zinc sulfide [No. 156], -3% biaxial strain in the (0001) plane, other dimensions held / PET-OMAD-S+D3(BJ) (machine-learned potential) / energy relative to the unstrained cell: 21.76 meV/atom / mean in-plane stress, positive in tension: -6.641 GPa
hexagonal-diamond Ge [P63/mmc], +2.4% biaxial strain in the (10-10) plane / GFN1-xTB (tight binding) (remark: without LO-TO splitting) / highest zone-center phonon: 227 cm⁻¹; vs expt.: unstrained Ge (4-layer polytype, P63/mmc): highest zone-centre phonon = 299 cm⁻¹ (powder, Raman)
LiZnAuSn [No. 216], at 1.5 GPa / GGA-PBEsol / density of states within about 0.2 eV of the Fermi level: 0.230 states/eV per atom / mean Fermi velocity: 10.74 10⁵ m/s
AlBAs2 [R3m], on the lattice of GaBAs2 / GGA-PBEsol (remark: without LO-TO splitting) / highest zone-center phonon: 643 cm⁻¹
TiSi2O6 [No. 5], -2.4% biaxial strain in the (001) plane / rigid-ion Morse (force field) / volume: 13.7 Å³ per atom
ScGa2AlO6 [No. 146] / GGA-PBE (remark: without LO-TO splitting) / highest zone-center phonon: 656 cm⁻¹
ordered Hg0.5Zn0.5Te [No. 115] / PBE+D4 / lowest optical phonon at the zone centre (negative if imaginary): -98.39 cm⁻¹
cesium lithium chromate [No. 216], +3% biaxial strain in the (111) plane, other dimensions held / PET-MAD-S 1.6 (machine-learned potential) / energy relative to the unstrained cell: 8.694 meV/atom / mean in-plane stress, positive in tension: 2.318 GPa
ordered MoS0.25Se1.75 [No. 156], -0.5% biaxial strain in the (0001) plane / PET-OMat-S+D3(BJ) (machine-learned potential) / volume: 19.3 Å³ per atom
iron monoaluminide [No. 221] / MACE-MPA-0 (machine-learned potential) / longitudinal speed of sound in a polycrystal: 6.646 km/s / transverse speed of sound in a polycrystal: 3.914 km/s / elastic Debye temperature: 569.4 K
cadmium metastannate [No. 155] / SevenNet-0 (machine-learned potential) / shear modulus (Hill average): 44.60 GPa / Young's modulus (Hill average): 121.3 GPa / elastic constant C11: 219.1 GPa / elastic constant C12: 136.3 GPa / elastic constant C13: 100.6 GPa / elastic constant C33: 194.9 GPa
In2PAs [P-4m2], -0.8% biaxial strain in the (110) plane / LDA / lowest optical phonon at the zone centre (negative if imaginary): 55.60 cm⁻¹
HfNbS4, sheet, +1% biaxial strain in its plane / WC / calculated band gap: 0.00 eV
CdHg3STe3 [No. 25], +0.75% uniaxial strain along [100] / Stillinger-Weber (force field) (remark: without LO-TO splitting) / highest zone-center phonon: 325 cm⁻¹
cementite-type nickel carbide, +2.4% uniaxial strain along [001] / GGA-PBEsol / volume: 9.0 Å³ per atom
Ru4Ge3C [No. 146], +1.5% uniaxial strain along [0001] / GGA-PBE / energy relative to the unstrained cell: 2.621 meV/atom / uniaxial stress, positive in tension: 4.051 GPa
TiC3O8 [No. 65] / GGA-PBEsol / density: 3.353 g/cm³ / mean distance to the nearest neighbour: 1.545 Å / lattice constant a: 6.529 Å / lattice constant b: 6.774 Å / lattice constant c: 4.745 Å / mean distance from the C site to its 6 nearest neighbours: 1.776 Å
Pt2Mo-type VNi2 [No. 71], -0.5% biaxial strain in the (100) plane / GGA-PBEsol / volume: 10.9 Å³ per atom; vs expt.: unstrained VNi2 (Immm): volume = 11.57 Å³/atom (diffraction)
S [P3221], +1.5% biaxial strain in the (0001) plane / PET-OMAD-S+D3(BJ) (machine-learned potential) (remark: without LO-TO splitting) / highest zone-center phonon: 490 cm⁻¹; vs expt.: unstrained S (orthorhombic (rhombic), Fddd): highest zone-centre phonon = 473 cm⁻¹ (polycrystal, 300 K, Raman-active Ag internal mode, Raman scattering)
hexagonal Ti3Sn / LDA (VWN) / calculated band gap: 0.00 eV
HfZrTi2Se8 [Pmm2], +1% biaxial strain in the (001) plane / GFN1-xTB (tight binding) / volume: 24.2 Å³ per atom
Pb4Ge2Se4TeS [No. 38] / MACE-MPA-0 (machine-learned potential) (remark: without LO-TO splitting) / highest zone-center phonon: 222 cm⁻¹
Bi4Sb2Te9 [No. 12], +3% biaxial strain in the (001) plane / PET-OMat-S+D3(BJ) (machine-learned potential) / volume: 34.0 Å³ per atom
Ga2Al2AsP3 [No. 42], +2% uniaxial strain along [010], other dimensions held / PBEsol+D3(BJ) / electron effective mass: 0.18 electron masses
Ba2Zr2N3F3 [No. 115] / GGA-PBE / electron effective mass: 0.54 electron masses
NaAuC2N2 [R-3] / r²SCAN (remark: doubtful) / hole mass (harmonic mean over directions): 0.433 m_e
Cu2GaAlO4 [P-3m1] / LDA / electron effective mass: 0.52 electron masses
ordered W0.125Mo0.875N [No. 156], -1.5% biaxial strain in the (0001) plane / GGA-PBE / density of states within about 0.4 eV of the Fermi level: 0.422 states/eV per atom / energy relative to the unstrained cell: 9.748 meV/atom / mean in-plane stress, positive in tension: -9.556 GPa
Sn3Ge8C [No. 6] / GFN1-xTB (tight binding) / bulk modulus: 73 GPa
wurtzite aluminum antimonide, +1% biaxial strain in the (0001) plane / GGA-PBE / calculated band gap: 0.80 eV; vs expt.: unstrained AlSb (phase not stated): band gap = 1.6 eV (indirect, approximate absorption edge, optical absorption)
Li2GdIn [No. 225] / SCAN / calculated band gap: 0.00 eV
CuAlTi2O6 [No. 146], +1.2% biaxial strain in the (0001) plane / GGA-PBEsol (remark: without LO-TO splitting) / highest zone-center phonon: 691 cm⁻¹